Calculated properties

| Formula | Space group | System | Functional | Remark | Result | observed |
|---|---|---|---|---|---|---|
| Sr2AgAuBi2 | P-4m2 | - | DFT (r2SCAN) | - | density of states within about 0.4 eV of the Fermi energy 0.096 states/eV per atom; arithmetic mean of the Voigt and Reuss shear moduli 18.29 GPa; VRH Young's modulus 48.42 GPa; formation energy referenced to the F-43m phases of SrAuBi and SrAgBi 2.869 meV atom⁻¹; Poisson's ratio (Voigt–Reuss–Hill average) 0.324; aggregate compressional wave velocity V_P 2.933 km s⁻¹ | - |
| Ti3MoNi2 | No. 123 | neutral Vac(Ti) (next to 8 Ni and 6 Ti), 24-atom supercell | hybrid DFT (HSE06) | - | density of states within about 0.4 eV of the Fermi energy 0.644 states/eV per atom | - |
| Hf3Fe4In | C2/m | - | DFT (r2SCAN) | - | density of states within about 0.4 eV of the Fermi energy 0.908 states/eV per atom | - |
| Au3O4 | No. 14 | Ag(Au) (site 2 of 2), 1 of 12 replaced | DFT (r2SCAN) | - | density of states within about 0.4 eV of the Fermi energy 0.318 states/eV per atom | - |
| SrCa2Pd2 | No. 127 | Pt(Pd), 1 of 12 replaced | DFT (PBEsol) | - | density of states within about 0.4 eV of the Fermi energy 0.430 states/eV per atom | - |
| Pt5S3Se5Te2 | No. 156 | As(S) (site 3 of 3), 1 of 9 replaced | SOGGA | - | density of states within about 0.4 eV of the Fermi energy 0.275 states/eV per atom | - |
| AgCu2Al4 | No. 166 | Zn(Al) (next to 12 Al), 1 of 16 replaced | r²SCAN+SOC | - | density of states within about 0.4 eV of the Fermi energy 0.259 states/eV per atom | - |
| Nb5GaSb2 | No. 15 | neutral Sb(Ga), 32-atom supercell | DFT (PBEsol) | - | density of states within about 0.4 eV of the Fermi energy 0.587 states/eV per atom | - |
| TaIr5Al4 | No. 123 | - | r²SCAN+D3(BJ) | - | density of states within about 0.4 eV of the Fermi energy 0.187 states/eV per atom | - |
| CuAu-type NiPt | - | - | DFT (r2SCAN) | - | density of states within about 0.4 eV of the Fermi energy 1.027 states/eV per atom; spin polarization near E_F -60.18 %; maximum site-projected spin moment 0.963 μB | Ni0.5Pt0.5 (alloy, Fm-3m): ordered moment 0.28 μB (for Ni, magnetic diffuse neutron scattering) |
| Ta2TiW3Mo10 | Pmmm | - | rev-vdW-DF2 | - | density of states within about 0.4 eV of the Fermi energy 0.513 states/eV per atom | - |
| TiMo2NbS8 | No. 44 | neutral Vac(Mo), 24-atom supercell | HSE06+D3(BJ) | doubtful: the cell, or its vacuum, may be too small for this result | density of states within about 0.4 eV of the Fermi energy 0.176 states/eV per atom; spin polarization near E_F -2.31 %; net μ_spin per cell 2.643 μB | - |
| TaIrSi | No. 62 | Mn(Ta), 1 of 8 replaced | r²SCAN+rVV10 | - | density of states within about 0.4 eV of the Fermi energy 0.358 states/eV per atom; spin polarization near E_F 8.46 %; net μ_spin per cell 3.23 μB; maximum site-projected spin moment 3.790 μB | - |
| Ti5CuSb3 | No. 193 | As(Sb), 1 of 12 replaced | r²SCAN+SOC | - | density of states within about 0.4 eV of the Fermi energy 0.675 states/eV per atom | - |
| Ca8Bi5S | No. 82 | - | WC | - | density of states within about 0.4 eV of the Fermi energy 0.423 states/eV per atom | - |
| In3S4 | No. 141 | - | SCAN+rVV10 | - | density of states within about 0.4 eV of the Fermi energy 0.326 states/eV per atom | - |
| Nb3Ru4Al | No. 123 | - | vdW-DF3-opt2 | - | density of states within about 0.4 eV of the Fermi energy 0.732 states/eV per atom | - |
| U4Re7Si6 | Im-3m | Ga substituting for Si, 1 in 12 | r²SCAN+SOC | - | density of states within about 0.4 eV of the Fermi energy 0.827 states/eV per atom | - |
| Sr8BiSb5 | I-4 | neutral Bi-on-Sb antisite (site 1 of 2), 28-atom cell | DFT (PBEsol) | - | density of states within about 0.4 eV of the Fermi energy 0.718 states/eV per atom | - |
| ZrMoS2Te2 | No. 156 | In(Mo), 1 of 4 replaced | hybrid DFT (HSE06) | - | density of states within about 0.4 eV of the Fermi energy 0.344 states/eV per atom | - |
| In2Al2N3P | No. 156 | neutral Vac(Al) (site 1 of 2), 32-atom supercell | OFR2 | - | density of states within about 0.4 eV of the Fermi energy 0.204 states/eV per atom | - |
| Mg4RhPd2Au | No. 166 | neutral Au(Rh), 32-atom supercell | hybrid DFT (HSE06) | - | density of states within about 0.4 eV of the Fermi energy 0.306 states/eV per atom | - |
| HgSb2 | No. 164 | Bi(Sb), 8.33% Bi-doped | DFT (r2SCAN) | - | density of states within about 0.4 eV of the Fermi energy 0.309 states/eV per atom | - |
| GeSi4C2 | No. 8 | - | hybrid DFT (HSE06) | - | density of states within about 0.4 eV of the Fermi energy 0.137 states/eV per atom | - |